{"compound": "monoclinic ZrCl4", "space_group": "P2/c, no. 13", "system": "+2.4% [100] uniaxial strain", "observed": "unstrained ZrCl4 (P2/c): volume 27.82 Å³/atom (diffraction)", "method": "PBE+D3(BJ)", "volume per atom [Å3/atom]": 27.8}
{"compound": "hexagonal CdZnSi", "space_group": "P-6m2, no. 187", "system": "under an applied pressure of 4 GPa", "method": "PBE", "density of states within about 0.2 eV of the Fermi energy [states/eV per atom]": 0.363}
{"compound": "hexagonal La4TiCAs4", "space_group": "P-6m2, no. 187", "method": "PET-OMat-S (machine-learned potential)", "formation enthalpy [eV/atom]": -0.72}
{"compound": "ZrSnS2Se2", "system": "sheet, -3% biaxial strain in its plane", "method": "PBE", "average nearest-neighbor distance ⟨dNN⟩ [Å]": 2.586, "distance between the outermost atomic planes [Å]": 3.310, "minimum distance from S to its nearest neighbors [Å]": 2.504, "longest S bond length in the first coordination shell [Å]": 2.741}
{"compound": "monoclinic CoNi3Si8", "space_group": "C2/m, no. 12", "system": "biaxially strained by -0.75% in the (010) plane", "method": "MACE-MPA-0 (machine-learned potential)", "volume per atom [Å3/atom]": 13.2}
{"compound": "K2Hg3Pb2S8", "space_group": "C2", "method": "PBE0@PBE", "calculated E_gap [eV]": 2.26}
{"compound": "double perovskite Ba2FeMoO6", "space_group": "Fm-3m, no. 225", "observed": "ordered moment 4.1 μB (for Fe, 10 K, neutron powder diffraction)", "method": "LAK", "density of states within about 0.2 eV of the Fermi energy [states/eV per atom]": 0.196, "spin polarization ratio near the Fermi energy [%]": -100, "highest spin moment of any atom [μ_B]": 3.950}
{"compound": "tetragonal NiAg", "space_group": "P4/mmm, no. 123", "method": "PBE", "calculated E_gap [eV]": 0.00}
{"compound": "Cu2ZnSnSe4", "space_group": "I-42m", "system": "+1.6% uniaxial strain along [100]", "observed": "unstrained Cu2ZnSnSe4 (I-42m): volume 22.93 Å³/atom (diffraction)", "method": "PET-MAD-S 1.6+D3(BJ) (machine-learned potential)", "volume per atom [Å3/atom]": 22.8}
{"compound": "Pb3SnTi2O9", "space_group": "Cm", "system": "-0.5% uniaxial strain along [010]", "method": "r2SCAN+SOC", "remark": "doubtful: the cell isn't fully relaxed", "calculated Eg (direct) [eV]": 2.903}
{"compound": "orthorhombic Ti3WIrCu5", "space_group": "Amm2, no. 38", "method": "PBEsol", "density of states within about 0.2 eV of the Fermi energy [states/eV per atom]": 0.700}
{"compound": "orthorhombic MnNi2Ge2", "space_group": "Cmcm, no. 63", "system": "biaxially strained by -1% in the (100) plane", "method": "PET-MAD-S 1.6 (machine-learned potential)", "volume per atom [Å3/atom]": 13.4}
{"compound": "monoclinic BaNaAgSnSe4", "space_group": "C2, no. 5", "system": "under an applied pressure of 1 GPa", "method": "r2SCAN+D3(BJ)", "volume per atom [Å3/atom]": 27.7}
{"compound": "trigonal CdMgSSe", "space_group": "P3m1, no. 156", "method": "PBEsol", "lowest Γ-point phonon frequency excluding acoustic modes (imaginary reported as negative) [cm^-1]": 54.80}
{"compound": "CsLi2Cl3", "space_group": "Cmcm", "method": "PBEsol", "volume per atom [Å3/atom]": 26.0}
{"compound": "cubic VCo2Ge", "space_group": "Fm-3m, no. 225", "system": "under an applied pressure of 8 GPa", "method": "SevenNet-0 (machine-learned potential)", "volume per atom [Å3/atom]": 11.7}
{"compound": "trigonal V2N", "space_group": "P-3m1, no. 164", "method": "LDA", "volume per atom [Å3/atom]": 10.1}
{"compound": "wurtzite CdSe", "space_group": "P6_3mc, no. 186", "system": "-2% [0001] uniaxial strain", "method": "bond-order (force field)", "ΔE vs. the undeformed cell [meV/atom]": 2.226, "σ (uniaxial, tension positive) [GPa]": -1.357}
{"compound": "orthorhombic CoCu", "space_group": "Pmm2, no. 25", "system": "+1.5% (001) biaxial strain, out-of-plane dimension fixed", "method": "MEAM (force field)", "ΔE vs. the undeformed cell [meV/atom]": 5.403, "average in-plane stress (σxx + σyy)/2 (tensile > 0) [GPa]": 5.641}
{"compound": "rock-salt ScN", "space_group": "Fm-3m", "observed": "Debye temperature 721 K", "method": "PBE", "νH": 0.191, "longitudinal sound speed in the polycrystalline material [km/s]": 9.795, "transverse elastic wave velocity in the polycrystal [km/s]": 6.057, "Debye characteristic temperature from elastic data [K]": 880.3}
{"compound": "tetragonal NbAs", "space_group": "I4_1md, no. 109", "system": "biaxially strained by -2.4% in the (001) plane", "observed": "unstrained NbAs (I41md): volume 17.39 Å³/atom (diffraction)", "method": "PBEsol", "volume per atom [Å3/atom]": 16.8}
{"compound": "trigonal Mo4S5Se3", "space_group": "P3m1, no. 156", "method": "PBE+D3(BJ)", "formation enthalpy [eV/atom]": -0.87}
{"compound": "trigonal SnSeS", "space_group": "P3m1, no. 156", "method": "PBE+D3(BJ)", "volume per atom [Å3/atom]": 24.0}
{"compound": "NaCrP2S7", "space_group": "C2", "method": "PBE", "volume per atom [Å3/atom]": 24.9}
{"compound": "rhombohedral TaWMoN3", "space_group": "R3, no. 146", "system": "biaxially strained by +0.75% in the (0001) plane", "method": "optB88-vdW", "density of states within about 0.2 eV of the Fermi energy [states/eV per atom]": 0.521, "ΔE vs. the undeformed cell [meV/atom]": 2.315, "average in-plane stress (σxx + σyy)/2 (tensile > 0) [GPa]": 4.804}
{"compound": "CdZnS2", "space_group": "P3m1", "system": "P3m1 order with 50% unlike pairs", "method": "Stillinger-Weber (force field)", "energy relative to the P3m1 ordering with 25% unlike pairs [meV/atom]": 0.366}
{"compound": "monoclinic Mg2YPO6", "space_group": "Cc, no. 9", "system": "lattice fixed to that of Mg2YVO6", "method": "PBE0", "calculated E_gap [eV]": 5.13}
{"compound": "orthorhombic SnSi2Ge3", "space_group": "Imm2, no. 44", "system": "biaxially strained by +2.4% in the (001) plane", "method": "GFN1-xTB (tight binding)", "volume per atom [Å3/atom]": 24.9}
{"compound": "hexagonal Li2SnSi", "space_group": "P6_3/mmc, no. 194", "system": "under an applied pressure of 2 GPa", "method": "PBEsol", "lattice parameter along the a axis [Å]": 4.650, "c-axis length [Å]": 8.270, "ρ_calc [g/cm^3]": 3.445, "average nearest-neighbor distance ⟨dNN⟩ [Å]": 2.711, "avg. NN distance at the Sn site (11 neighbors) [Å]": 2.879}
{"compound": "trigonal In2AlGaSb4", "space_group": "P3m1, no. 156", "method": "PET-OMAD-S (machine-learned potential)", "formation enthalpy [eV/atom]": -0.08}
{"compound": "monoclinic Hf3ZrS5Se3", "space_group": "Cm, no. 8", "system": "biaxially strained by -0.5% in the (100) plane", "method": "r2SCAN+D3(BJ)", "longest Zr bond length in the first coordination shell [Å]": 2.682, "relative change in the (100) interplanar spacing [%]": 0.224}
{"compound": "tetragonal Pb2ZrTiO6", "space_group": "I4mm, no. 107", "system": "biaxially strained by -2% in the (100) plane", "method": "PBEsol", "calculated Eg (direct) [eV]": 2.252}